DFT results

Q: What does r2SCAN meta-GGA give for tantalum-site niobium (next to 4 S and 2 Se) in Ta$_{3}$MoS$_{6}$Se$_{2}$ in Imm2, no. 44 (1 in 6)?
A: The density of states within about 0.4 eV of the Fermi level is 0.506 states/eV per atom.

Task: estimate the r2SCAN+SOC result for gallium-site zinc in Ti$_{4}$GaC$_{2}$S in P$\bar{6}$m2, no. 187 (1 in 4).
Answer: density of states within about 0.4 eV of the Fermi level 0.356 states/eV per atom

Q: What does HSE06 hybrid DFT give for LiAcSbH in P3m1?
A: The calculated widest gap near the Fermi level is 1.969 eV and the calculated gap between filled and empty levels is 1.969 eV.

Task: estimate the r2SCANh result for Sn$_{3}$GeO$_{8}$ in Cm, no. 8.
Answer: calculated widest gap near the Fermi level 3.555 eV and calculated gap between filled and empty levels 3.555 eV

Q: What does PET-OMAD-S (machine-learned potential) give for a (100)-oriented surface of Sc$_{2}$As in P4/nmm, no. 129 (11.8 Å film)?
A: The surface energy is 1.18 J/m2.

Task: estimate the r2SCAN meta-GGA result for copper-site zinc in elpasolite Rb$_{2}$NaCuF$_{6}$ (1 in 4) (remark: doubtful: two programs disagree under PBEsol).
Answer: net spin moment of the cell 7 μB

Q: What does HISS give for a (010)-oriented surface of MgSn$_{5}$Te$_{6}$ in C2/m, no. 12 (19.8 Å film)?
A: The ionization energy is 4.86 eV.

Q: What does DFT-LDA give for Sc$_{3}$Rh$_{2}$Cu in P2/m, no. 10?
A: The density of states within about 0.4 eV of the Fermi level is 0.612 states/eV per atom.

Task: estimate the r2SCAN meta-GGA result for a (110)-oriented surface of Ti$_{3}$Ni$_{5}$ in P4/mmm, no. 123 (6.5 Å film).
Answer: density of states within about 0.2 eV of the Fermi level 0.734 states/eV per atom

Q: What does r2SCAN+rVV10 give for a (100)-oriented surface of BaCaCdAs$_{2}$ in Cmc2$_{1}$, no. 36 (8.8 Å film)?
A: The electron affinity is 2.87 eV.

Q: What does HSE06 hybrid DFT give for BaSrY$_{2}$F$_{10}$ in C2/m, no. 12?
A: The mean distance from Sr to its 6 nearest neighbours is 2.442 Å and the mean distance from Ba to its 6 nearest neighbours is 2.681 Å.

Q: What does DFT-LDA give for a (10$\bar{1}$1)-oriented surface of RuNi$_{2}$Cu$_{2}$ in R$\bar{3}$m, no. 166 (8.8 Å film) (remark: doubtful: it includes the strain energy of another functional's geometry)?
A: The surface energy is 2.60 J/m2.

Q: What does HSE06 hybrid DFT give for a slab cut parallel to the (311) plane of AuAl$_{2}$ (about 13 Å thick, with Sn for the outermost Al)?
A: The calculated band gap is 0.00 eV.

Q: What does TM give for a neutral calcium-on-palladium antisite (site 3 of 4) in Ca$_{2}$Pd$_{7}$GaP$_{3}$ in I$\bar{4}$m2, no. 119 (26-atom cell)?
A: The density of states within about 0.4 eV of the Fermi level is 0.405 states/eV per atom.

Task: estimate the DFT-LDA result for a neutral missing nitrogen atom (4-fold site) in In$_{5}$AlN$_{2}$As$_{4}$ in P3m1, no. 156 (36-atom cell).
Answer: density of states within about 0.4 eV of the Fermi level 0.168 states/eV per atom

Task: estimate the MACE-MPA-0 (machine-learned potential) result for Ag$_{2}$Nb$_{3}$Se$_{6}$Te in Amm2, no. 38.
Answer: energy of formation -0.65 eV/atom

Task: estimate the DFT (PBEsol) result for a (110)-oriented surface of Ti$_{3}$VFe$_{4}$ in P4/mmm, no. 123 (4.1 Å film) (remark: doubtful).
Answer: largest spin moment on one atom 0.443 μB

Q: What does r2SCAN+D3(BJ) give for a (010)-oriented surface of Ca$_{2}$Pd$_{2}$Ga in C2/c, no. 15 (11.3 Å film)?
A: The surface energy is 1.32 J/m2.

Q: What does HSE06 hybrid DFT give for Sc8As3PSe4 in R-3m?
A: The density of states within about 0.4 eV of the Fermi level is 0.327 states/eV per atom and the energy of mixing from Sc2AsSe and Sc2PSe in the R-3m structure is 1.587 meV/atom.

Q: What does DFT (PBEsol) give for molybdenum-site aluminum in NbMoSi$_{2}$C$_{4}$ in P3m1, no. 156 (1 in 4)?
A: The density of states within about 0.4 eV of the Fermi level is 0.424 states/eV per atom.

Q: What does DFT (PBEsol) give for a (100)-oriented surface of Ti$_{2}$NbCN$_{2}$ in I4mm, no. 107 (4.6 Å film)?
A: The surface energy is 3.23 J/m2.

Q: What does HSE06+D3(BJ) give for a neutral missing iodine atom in AgC$_{4}$NH$_{3}$I in P$\bar{1}$, no. 2 (60-atom cell)?
A: The calculated widest gap near the Fermi level is 2.631 eV, the calculated gap between filled and empty levels is 0.154 eV, the net spin moment of the cell is 1 μB and the largest spin moment on one atom is 0.054 μB.
In the lab, undoped AgC4NH3I (P-1) shows an optical gap of 2.92 eV (powder, diffuse reflectance).

Task: estimate the r2SCAN meta-GGA result for a (10$\bar{1}$1)-oriented surface of Ta$_{5}$Ni$_{8}$ in R$\bar{3}$m, no. 166 (4.1 Å film).
Answer: mean distance to the nearest neighbour 2.410 Å, distance between the film's outermost nuclei 3.461 Å and shortest distance between two atoms 2.334 Å

Q: What does PET-MAD-S 1.6 (machine-learned potential) give for Ti4C3Sb in P63/mmc?
A: The elastic constant C44 is 97.69 GPa and the Poisson's ratio (Hill average) is 0.248.